BGO (bismuth germanate); rev-vdW-DF2; E_f: -1.6 eV/atom
B1 lithium hydride; rev-vdW-DF2; E_f: -0.5 eV/atom; vs expt.: formation enthalpy -21.666 kcal/mol (NaCl type)
Na2ZnGe2Se6 (I4/mcm, #140); BEEF-vdW; E_f: -0.6 eV/atom
zabuyelite (Li2CO3) (C2/c); HSE06; E_f: -2.0 eV/atom; vs expt.: formation enthalpy -1200 kJ/mol (thermochemical compilation)